Calculated properties

Task: estimate the rVV10 result for PbBrI (P2$_1$/m) (+2% biaxial strain in the (100) plane).
Answer: V/N 40.5 A^3/atom

Q: What does DFT-HSE06 give for TiOsGa$_2$ (F$\bar{4}$3m) (remark: doubtful: it includes the strain energy of another functional's geometry)?
A: The heat of formation is -0.30 eV atom⁻¹.

Q: What does DFT-PBEsol give for BaTe$_3$ (Cmcm) (remark: without LO-TO splitting)?
A: The ω$_{max}$(Γ) is 181 cm^-1.

Q: What does DFT-r2SCAN give for LuRu$_3$B (Pm$\bar{3}$m) (on the lattice of HfRu3B)?
A: The electronic DOS in a window of about ±0.2 eV centered on the Fermi energy is 1.231 states/eV per atom.

Q: What does DFT-PBEsol give for Pb2InO3F (P4/nmm)?
A: The computed band gap E$_g$ is 1.82 eV.

Q: What does DFT-PBEsol give for Hg2Cd3SSe4 (Imm2) (remark: doubtful: the gap is so narrow that the bands may be crossed or inverted)?
A: The computed E$_g$ (direct) is 0.019 eV.

Q: What does DFT-HSE06 give for Ni$_2$AuCu (P4/mmm)?
A: The computed band gap E$_g$ is 0.00 eV.

Task: estimate the DFT-r2SCAN result for CsO (Cmce) (+1.5% uniaxial strain along [010]).
Answer: static k value 8.7

Q: What does DFT-PBEsol give for CdAlAsS (R3m) (on the lattice of CdGaAsS)?
A: The wavenumber of the lowest-lying optical phonon at the Brillouin zone centre (negative if imaginary) is 54.81 cm^-1.

Task: estimate the DFT-HSE06 result for SrSnO$_2$ (Pmmn).
Answer: heat of formation -2.01 eV atom⁻¹

Q: What does DFT-PBEsol give for SrHN (I4mm)?
A: The wavenumber of the lowest-lying optical phonon at the Brillouin zone centre (negative if imaginary) is 211.2 cm^-1, the direction-averaged optical dielectric constant is 4.709, the directionally averaged long-wavelength refractive index is 2.170 and the double refraction (n$_e$ − n$_o$) is -0.098.

Q: What does PET-MAD-S 1.6 (machine-learned potential) give for In4NP2As (R3m) (at 4 GPa)?
A: The V/N is 22.4 A^3/atom.

Task: estimate the PET-OMAD-S (machine-learned potential) result for Be4SiGe (R-3m).
Answer: V/N 12.4 A^3/atom

Q: What does DFT-r2SCAN give for GeSn2C3 (P3m1)?
A: The hole conductivity effective mass (directional harmonic mean) is 0.310 mₑ.

Q: What does HSEsol give for KAg$_2$PS$_4$ (I$\bar{4}$2m)?
A: The V/N is 22.1 A^3/atom.
Experimentally, it has a volume of 22.56 Å³/atom (diffraction).

Task: estimate the r2SCAN+D3(BJ) result for SiN (Pnnm).
Answer: highest Gamma-point phonon wavenumber of the calculated cell 1021 cm^-1